DFT results

Crystal	Space group	Case	experiment	Theory	Remark	Result
PtCoGeSi	No. 4	-	-	DFT-PBE	-	density of states within about 0.2 eV of the Fermi level 0.394 states/eV per atom
ReHfS2Te2	No. 44	-1% biaxial strain in the (001) plane	-	PET-MAD-S 1.6 (machine-learned potential)	-	energy relative to the unstrained cell 1.324 meV/atom; mean in-plane stress, positive in tension -0.898 GPa
Pd3Cr	No. 166	-	-	DFT-PBE	not the ground state	density 10.66 g/cm³; mean distance to the nearest neighbour 2.645 Å; lattice constant a 2.742 Å; lattice constant c 26.63 Å; mean distance from the Pd site to its 12 nearest neighbours 2.754 Å
Na2ClBr	R-3m	-1% biaxial strain in the (10-10) plane	-	PBE0@PBE	-	theoretical smallest direct gap 6.117 eV
NbP	I41md	-	-	DFT (LDA)	-	lowest optical phonon at the zone centre (negative if imaginary) 187.8 cm⁻¹
ordered SnS0.5Te0.25Se0.25	No. 6	-	-	DFT (LDA)	-	theoretical band gap 0.22 eV
NiGe	No. 221	-	NiGe (Pnma): volume 13.40 Å³/atom (diffraction)	MACE-MPA-0 (machine-learned potential)	-	volume 13.2 Å³/atom
Sn3Ga	No. 225	at 3 GPa	-	TPSS	doubtful	mean Fermi velocity 11.31 10⁵ m/s
ordered Ga0.8Al0.2P	No. 44	-1.5% biaxial strain in the (010) plane	-	DFT-PBE	-	hole mass (harmonic mean over directions) 0.240 m_e; energy relative to the unstrained cell 5.332 meV/atom; mean in-plane stress, positive in tension -2.667 GPa
NiPtFeMn	No. 47	-1.5% uniaxial strain along [100]	-	PET-OMat-S (machine-learned potential)	-	volume 12.9 Å³/atom
In2PAs	Pmn21	+1% uniaxial strain along [100], other dimensions held	-	GFN1-xTB (tight binding)	-	energy relative to the unstrained cell 0.781 meV/atom; uniaxial stress, positive in tension 0.883 GPa
Mn5Si3-type Y5Si3	-	-1.5% uniaxial strain along [0001]	-	DFT (LDA)	-	density of states within about 0.4 eV of the Fermi level 0.695 states/eV per atom
Y2AgGa	P4/mmm	at 6 GPa	-	DFT-PBE	-	density of states within about 0.2 eV of the Fermi level 0.645 states/eV per atom; mean Fermi velocity 3.472 10⁵ m/s
ordered Ta0.4Nb0.6N	No. 187	+1.6% biaxial strain in the (0001) plane	-	SCAN	-	theoretical band gap 0.00 eV
ordered K0.5Li0.5O4I	No. 166	at 5 GPa	-	DFT-PBEsol	-	lattice constant a 5.524 Å; lattice constant c 18.69 Å; density 4.315 g/cm³; mean distance to the nearest neighbour 1.880 Å
CrBr2	No. 12	at 1.5 GPa	-	DFT (LDA)	not the ground state; doubtful: it relaxed to a cell whose proportions differ from the given one's by over 8%	lowest optical phonon at the zone centre (negative if imaginary) 83.04 cm⁻¹
ordered W0.5Mo0.5S1.25Se0.75	No. 6	+2.4% uniaxial strain along [100], other dimensions held	-	PBE+D3(BJ)	doubtful	electron effective mass 0.65 m_e
Ge3SiO8	Immm	-3.6% uniaxial strain along [100]	-	MS2	-	theoretical smallest direct gap 2.685 eV
YCaNa3Se4	No. 215	-	-	PET-OMat-S (machine-learned potential)	-	shear modulus (Hill average) 9.49 GPa; Young's modulus (Hill average) 26.03 GPa; elastic constant C11 46.83 GPa; elastic constant C12 27.14 GPa; elastic constant C44 9.26 GPa; Poisson's ratio (Hill average) 0.371
ordered Mg0.5Zn0.5O	No. 156	-1.5% biaxial strain in the (0001) plane	-	DFT-PBEsol	-	static dielectric constant 7.4
Al3ScO6	No. 146	-	-	MACE-MPA-0+D3(BJ) (machine-learned potential)	-	bulk modulus 212 GPa
ordered Sn0.25Ge0.125Si0.625	No. 35	-	-	GFN1-xTB (tight binding)	-	lowest optical phonon at the zone centre (negative if imaginary) 50.92 cm⁻¹
TaVS2	R-3m	-	-	DFT-PBE	doubtful: it includes the strain energy of another functional's geometry	formation energy -0.45 eV/atom
Ga2PI	No. 156	-	-	DFT (LDA)	-	theoretical smallest direct gap 0.622 eV
ordered AgAl0.5Ga0.5S2	No. 82	-	-	DFT-PBEsol	-	electron effective mass 0.18 m_e
ordered In0.4Ga0.6N	No. 160	-	-	DFT-PBEsol	-	lattice constant a 3.313 Å; lattice constant c 40.97 Å; density 6.510 g/cm³; mean distance to the nearest neighbour 1.991 Å
NbMoS3	P21/m	+2.25% shear strain between [001] and [010]	-	PW91	-	density of states within about 0.2 eV of the Fermi level 0.354 states/eV per atom
V2H	No. 21	-1.6% biaxial strain in the (100) plane	-	PET-MAD-S 1.6 (machine-learned potential)	-	volume 9.6 Å³/atom
RuGe2	No. 64	-2% biaxial strain in the (001) plane	-	BLYP	-	density of states within about 0.4 eV of the Fermi level 0.684 states/eV per atom; energy relative to the unstrained cell 4.889 meV/atom; mean in-plane stress, positive in tension -2.022 GPa
VSSe	No. 156	-1% biaxial strain in the (0001) plane	-	PBE+D3(BJ)	-	strain normal to the (0001) plane 0.788 %
CuGa2O4	Fd-3m	on the lattice of CuRh2O4	-	DFT (LDA)	-	density of states within about 0.4 eV of the Fermi level 0.509 states/eV per atom; spin polarisation near the Fermi level -56.99 %; largest spin moment on one atom 0.535 μB
Ge4Si3C	No. 8	-1.2% biaxial strain in the (001) plane	-	DFT-r2SCAN	-	longest distance from Si to its first shell of neighbours 2.404 Å; strain normal to the (001) plane 0.779 %